Simulation summary

Q: What does SevenNet-0 (machine-learned potential) give for Fe3Pt6Ni2Ag (C2/m, No. 12) (+2.4% biaxial strain parallel to (010), zero out-of-plane strain)?
A: The energy relative to the unstrained structure is 21.18 meV atom⁻¹ and the mean biaxial stress (tension positive) is 9.493 GPa.

Task: estimate the MACE-MPA-0 (machine-learned potential) result for WIr3O8 (Cmmm).
Answer: volume 11.4 Å³/atom

Task: estimate the PET-OMAD-S (machine-learned potential) result for InGa3O6 (R3) (-2.4% biaxial strain in the (0001) plane, other dimensions held).
Answer: energy relative to the unstrained structure 20.19 meV atom⁻¹ and mean biaxial stress (tension positive) -13.59 GPa

Q: What does DFT (PBE) give for In3ScO6 (R-3) (R-3 order with 50% unlike pairs)?
A: The relative energy vs. R3 ordering is 1.284 meV atom⁻¹.

Task: estimate the DFT (PBEsol) result for SnGeSi2O8 (C2, No. 5) (remark: doubtful).
Answer: minimum distance from Ge to its nearest neighbors 1.742 Å and first-shell Ge bond distance (max.) 1.743 Å

Q: What does r2SCAN+rVV10 give for InAl5P6 (Cm, No. 8)?
A: The theoretical band gap is 2.03 eV.

Q: What does PBE+U give for Ag2Fe2Si2O7 (Ama2, No. 40)?
A: The largest local spin magnetic moment μ_spin is 3.720 μ_B.

Task: estimate the DFT (PBE) result for yttrium (Im-3m, No. 229) (at p = 6 GPa).
Answer: volume 29.1 Å³/atom
Experiment gives Y (P63/mmc) at ambient pressure a volume of 33.01 Å³/atom (diffraction).